DFT results

CaGeTe2 [R-3m], at 3 GPa by DFT-r2SCAN → lattice constant a 4.279 Å, lattice constant c 21.35 Å, density 5.413 g/cm³, mean distance to the nearest neighbour 3.012 Å, shortest distance from Ca to its first shell of neighbours 3.114 Å, longest distance from Ca to its first shell of neighbours 3.114 Å
Cu4ZnAl [C2/m], -1.5% biaxial strain in the (100) plane by DFT-PBEsol → lattice constant a 8.398 Å, lattice constant b 3.426 Å, lattice constant c 5.251 Å, density 8.030 g/cm³, mean distance to the nearest neighbour 2.527 Å, shortest distance from Zn to its first shell of neighbours 2.531 Å
ordered Ta0.5Nb0.5Bi [Pmm2] by DFT-r2SCAN → lattice constant a 3.817 Å, lattice constant b 3.818 Å, lattice constant c 12.59 Å, density 12.52 g/cm³, mean distance to the nearest neighbour 2.870 Å, shortest distance from Nb to its first shell of neighbours 2.873 Å
Li3CeBi2 [P-3m1] by DFT-PBEsol → lattice constant a 4.649 Å, lattice constant c 7.371 Å, density 6.967 g/cm³, mean distance to the nearest neighbour 2.883 Å; vs measured: a = 4.679, c = 7.478 Å (single crystal, single-crystal X-ray diffraction)
Fe2Co [I4/mmm], at 8 GPa by DFT-r2SCAN → lattice constant a 2.798 Å, lattice constant c 8.499 Å, density 8.518 g/cm³, mean distance to the nearest neighbour 2.419 Å, shortest distance from Co to its first shell of neighbours 2.419 Å, longest distance from Co to its first shell of neighbours 2.419 Å
rock-salt SnSe by DFT-r2SCAN → lattice constant a 6.022 Å, density 6.012 g/cm³, mean distance to the nearest neighbour 3.011 Å, mean distance from Sn to its 6 nearest neighbours 3.011 Å; vs measured: a = 6.02 Å (halite, 298 K); SnSe (orthorhombic, Pnma): density = 6.18 g/cm³
Ca4ZnO5 [I4] by DFT-HSE06 → lattice constant a 7.390 Å, lattice constant c 4.784 Å, density 3.886 g/cm³, mean distance to the nearest neighbour 2.241 Å, shortest distance from Zn to its first shell of neighbours 2.050 Å, longest distance from Zn to its first shell of neighbours 2.255 Å
GaBrI2 [P-1] by HSE06+D3 → lattice constant a 7.212 Å, lattice constant b 7.669 Å, lattice constant c 7.813 Å, density 3.922 g/cm³, mean distance to the nearest neighbour 2.429 Å, shortest distance from Br to its first shell of neighbours 2.288 Å
LT-TiPtGe, at 10 GPa by DFT-r2SCAN → lattice constant a 5.846 Å, density 10.49 g/cm³, mean distance to the nearest neighbour 2.531 Å, shortest distance from Pt to its first shell of neighbours 2.531 Å, longest distance from Pt to its first shell of neighbours 2.531 Å, change in volume -5.129 %; vs measured: TiPtGe (F-43m) at ambient pressure: a = 5.935 Å (powder, diffraction)
InTaO4 [Cmmm], -1% uniaxial strain along [100] by DFT-r2SCAN → lattice constant a 6.698 Å, lattice constant b 6.989 Å, lattice constant c 3.162 Å, density 8.072 g/cm³, mean distance to the nearest neighbour 2.002 Å, shortest distance from Ta to its first shell of neighbours 1.949 Å
NaHgI3 [C2/m] by DFT-r2SCAN → lattice constant a 19.78 Å, lattice constant b 4.644 Å, lattice constant c 9.061 Å, density 4.943 g/cm³, mean distance to the nearest neighbour 2.875 Å, β of the conventional cell 102.7 °
W2IrNi [Pmm2] by DFT-r2SCAN → lattice constant a 2.727 Å, lattice constant b 4.348 Å, lattice constant c 4.753 Å, density 18.23 g/cm³, mean distance to the nearest neighbour 2.669 Å, shortest distance from W to its first shell of neighbours 2.657 Å
KSr2InBr6 [R3] by DFT-r2SCAN → lattice constant a 8.106 Å, lattice constant c 20.51 Å, density 3.452 g/cm³, mean distance to the nearest neighbour 3.086 Å
SrRhGa [P4/nmm], -0.75% biaxial strain in the (001) plane by DFT-r2SCAN → lattice constant a 4.365 Å, lattice constant c 7.490 Å, density 6.056 g/cm³, mean distance to the nearest neighbour 2.722 Å, shortest distance from Ga to its first shell of neighbours 2.501 Å, longest distance from Ga to its first shell of neighbours 2.501 Å
VRh [P4/mmm] by DFT-r2SCAN → lattice constant a 2.719 Å, lattice constant c 3.624 Å, density 9.534 g/cm³, mean distance to the nearest neighbour 2.642 Å; vs measured: a = 2.749, c = 3.595 Å (diffraction)
yuanjiangite (AuSn), -1.2% biaxial strain in the (0001) plane by DFT-r2SCAN → lattice constant a 4.306 Å, lattice constant c 5.631 Å, density 11.59 g/cm³, mean distance to the nearest neighbour 2.836 Å, shortest distance from Au to its first shell of neighbours 2.816 Å, longest distance from Au to its first shell of neighbours 2.857 Å; vs measured: unstrained AuSn (NiAs type, P63/mmc): a = 4.32, c = 5.52 Å; unstrained AuSn (δ, P63/mmc): density = 11.7 g/cm³
ordered Sc0.2Ga0.4Al0.4N [R3m] by DFT-HSE06 → lattice constant a 3.189 Å, lattice constant c 39.37 Å, density 4.430 g/cm³, mean distance to the nearest neighbour 1.931 Å, shortest distance from N to its first shell of neighbours 1.885 Å, longest distance from N to its first shell of neighbours 2.123 Å
MgSnGe2O6 [R3] by r²SCAN+rVV10 → lattice constant a 5.020 Å, lattice constant c 18.61 Å, density 4.715 g/cm³, mean distance to the nearest neighbour 1.930 Å
Be3ZnSeTe3 [Pm], -1% biaxial strain in the (100) plane by DFT-HSE06 → lattice constant a 6.946 Å, lattice constant b 3.946 Å, lattice constant c 6.873 Å, density 5.175 g/cm³, mean distance to the nearest neighbour 2.368 Å, shortest distance from Se to its first shell of neighbours 2.298 Å
ordered In0.5Ga0.5N [P-4m2], at 15 GPa by DFT-r2SCAN → lattice constant a 3.257 Å, lattice constant c 4.684 Å, density 7.103 g/cm³, mean distance to the nearest neighbour 1.967 Å, shortest distance from N to its first shell of neighbours 1.925 Å, longest distance from N to its first shell of neighbours 2.093 Å
ordered Ga0.5Al0.5As0.75Sb0.25 [C2], -3% biaxial strain in the (001) plane by DFT-HSE06 → lattice constant a 12.57 Å, lattice constant b 5.628 Å, lattice constant c 5.904 Å, density 4.777 g/cm³, mean distance to the nearest neighbour 2.450 Å, shortest distance from Sb to its first shell of neighbours 2.575 Å
Ga3P2As [I-4m2], -2% biaxial strain in the (001) plane by DFT-r2SCAN → lattice constant a 3.827 Å, lattice constant c 16.83 Å, density 4.663 g/cm³, mean distance to the nearest neighbour 2.362 Å, shortest distance from As to its first shell of neighbours 2.412 Å, longest distance from As to its first shell of neighbours 2.412 Å
Ag2CuSbTe4 [I-42m] by DFT-r2SCAN → lattice constant a 6.230 Å, lattice constant c 12.91 Å, density 6.042 g/cm³, mean distance to the nearest neighbour 2.656 Å
ScPdNi4 [F-43m] by DFT-r2SCAN → lattice constant a 6.706 Å, density 8.505 g/cm³, mean distance to the nearest neighbour 2.501 Å, shortest distance from Pd to its first shell of neighbours 2.779 Å, longest distance from Pd to its first shell of neighbours 2.904 Å